When rock-salt InP [Fm-3m] is calculated with r²SCAN, the cell volume per atom is 20.7 Å^3/atom. As measured, InP (F-43m) has a volume of 25.03 Å³/atom (diffraction).